First-principles data

Calculations on NiAs-type MoN (P63/mmc) (+4.5% shear strain between [0001] and [11-20]) with DFT-PBE yield a density of states N(E) averaged over approximately E_F ± 0.2 eV of 0.471 states/eV per atom and a Fermi velocity averaged over the Fermi surface of 6.791 10⁵ m/s.
Calculations on a freestanding sheet of nickel(II) selenide (+4% in-plane biaxial strain) with DFT-PBE yield a density of states N(E) averaged over approximately E_F ± 0.2 eV of 1.113 states/eV per atom.
With DFT-r2SCAN, we obtain for CdMnTe2 (P4/mmm, tetragonal) (remark: not the ground state) a density of states N(E) averaged over approximately E_F ± 0.2 eV of 0.210 states/eV per atom, a Fermi velocity averaged over the Fermi surface of 5.426 10⁵ m/s, a spin polarisation near the Fermi level of 79.09 % and a maximum site-projected spin moment of 4.375 Bohr magnetons.
Calculations on Al4NbRu5 (P4/m, tetragonal) (applied [110]–[001] shear of +4.5%) with DFT-PBEsol yield a density of states N(E) averaged over approximately E_F ± 0.2 eV of 0.572 states/eV per atom, a strain energy of 10.73 meV atom⁻¹ and a shear stress τ of 5.563 GPa.
Calculations on BRu2Sb (P2_1, monoclinic) with RPBE yield a density of states N(E) averaged over approximately E_F ± 0.2 eV of 0.824 states/eV per atom.
With DFT (LDA), we obtain for AgNi2Sn (Pmm2, orthorhombic) a density of states N(E) averaged over approximately E_F ± 0.2 eV of 0.591 states/eV per atom.
With DFT-r2SCAN, we obtain for PdPt3Si4 (Pm, monoclinic) a density of states N(E) averaged over approximately E_F ± 0.2 eV of 0.217 states/eV per atom.
Calculations on N2TaV (P-6m2, hexagonal) with RPBE (remark: doubtful) yield a density of states N(E) averaged over approximately E_F ± 0.2 eV of 0.082 states/eV per atom.
With revPBE, we obtain for Al2Cu (P-3m1, trigonal) a density of states N(E) averaged over approximately E_F ± 0.2 eV of 0.250 states/eV per atom and a Fermi velocity averaged over the Fermi surface of 10.37 10⁵ m/s.
With DFT-PBEsol, we obtain for Ag5Ge2 (R-3m, rhombohedral) (+1% biaxial (10-10) strain at constant perpendicular cell length) a density of states N(E) averaged over approximately E_F ± 0.2 eV of 0.317 states/eV per atom, a strain energy of 1.926 meV atom⁻¹ and a mean in-plane stress (negative in compression) of 1.842 GPa.
Calculations on cobalt aluminide (P2_13, cubic) with DFT-PBEsol yield a density of states N(E) averaged over approximately E_F ± 0.2 eV of 0.776 states/eV per atom.
With DFT-PBEsol, we obtain for BaNb2O6Sr (Fm-3m, cubic) a density of states N(E) averaged over approximately E_F ± 0.2 eV of 0.257 states/eV per atom.
With DFT-r2SCAN, we obtain for AgTi3 (Pm-3m, cubic) (biaxially strained by -1% in the (001) plane) a density of states N(E) averaged over approximately E_F ± 0.2 eV of 1.657 states/eV per atom, a Fermi velocity averaged over the Fermi surface of 1.569 10⁵ m/s and a maximum site-projected spin moment of 0.000 Bohr magnetons.
Calculations on NbTa7 (Im-3m, cubic) with DFT-PBE yield a density of states N(E) averaged over approximately E_F ± 0.2 eV of 1.406 states/eV per atom, a G_VRH of 58.76 GPa, an isotropic Young's modulus in the Voigt–Reuss–Hill (VRH) scheme of 159.9 GPa, a C11 of 257.6 GPa, a C12 of 159.0 GPa and a C44 of 66.09 GPa.
Calculations on L21 FeRu2Sn with revPBE yield a density of states N(E) averaged over approximately E_F ± 0.2 eV of 0.526 states/eV per atom, a Fermi velocity averaged over the Fermi surface of 3.846 10⁵ m/s, a spin polarisation near the Fermi level of 63.56 % and a maximum site-projected spin moment of 3.170 Bohr magnetons. Measurements on it find an ordered moment of 3.16 μB (for Fe, at 15 K, by neutron diffraction, on a powder).
With rSCAN, we obtain for CGeSiSn (R3m, rhombohedral) (uniaxial strain ε = +1% along [0001]) a density of states N(E) averaged over approximately E_F ± 0.2 eV of 0.028 states/eV per atom.
With RPBE, we obtain for RhV3 (Pm-3n, cubic) (remark: doubtful) a density of states N(E) averaged over approximately E_F ± 0.2 eV of 0.779 states/eV per atom.
With DFT-PBEsol, we obtain for MgN2Ti (P6_3/mmc, hexagonal) (remark: doubtful) a density of states N(E) averaged over approximately E_F ± 0.2 eV of 0.103 states/eV per atom.
Calculations on Ni2RuSn (Fm-3m, cubic) with WC yield a density of states N(E) averaged over approximately E_F ± 0.2 eV of 1.326 states/eV per atom and a Fermi velocity averaged over the Fermi surface of 1.534 10⁵ m/s.
With SCAN, we obtain for MnP-type palladium monosilicide (Pnma, orthorhombic) a density of states N(E) averaged over approximately E_F ± 0.2 eV of 0.260 states/eV per atom.
With DFT-r2SCAN, we obtain for NTiVZr (P-6m2, hexagonal) a density of states N(E) averaged over approximately E_F ± 0.2 eV of 1.027 states/eV per atom.
With vdW-DF2, we obtain for Sr3Ni2O5 (Immm) (+2.4% biaxial strain in the (100) plane) a density of states N(E) averaged over approximately E_F ± 0.2 eV of 0.518 states/eV per atom, a spin polarisation near the Fermi level of -62.71 % and a maximum site-projected spin moment of 0.684 Bohr magnetons.
With rev-vdW-DF2, we obtain for GaGe2SbTe5 (P3m1, trigonal) (biaxially strained by -0.8% in the (0001) plane) (remark: doubtful) a density of states N(E) averaged over approximately E_F ± 0.2 eV of 0.319 states/eV per atom and a strain energy of 0.857 meV atom⁻¹.
With DFT-r2SCAN, we obtain for ScAuC2 (P4/nmm) a density of states N(E) averaged over approximately E_F ± 0.2 eV of 0.332 states/eV per atom.